Computed values

## Si2C3 in I-4m2, #119, at 2.5 GPa
SCAN results
calculated smallest direct gap: 1.951 eV

## PNO2F6 in C2/m, at 3 GPa
r2SCAN+rVV10 results
volume: 10.3 Å³/atom

## IrGa2 in Fm-3m
AM05+SOC results
volume: 16.8 Å³/atom
experiment: IrGa2 (Cmcm): volume = 15.32 Å³/atom (diffraction)

## L10 CoPt in P4/mmm
v2-sregTM results
density of states within about 0.2 eV of the Fermi level: 0.842 states/eV per atom
mean Fermi velocity: 4.318 10⁵ m/s
spin polarisation near the Fermi level: -55.17 %
largest spin moment on one atom: 1.978 μB
experiment: ordered moment = 1.7 μB (for Co, on a powder)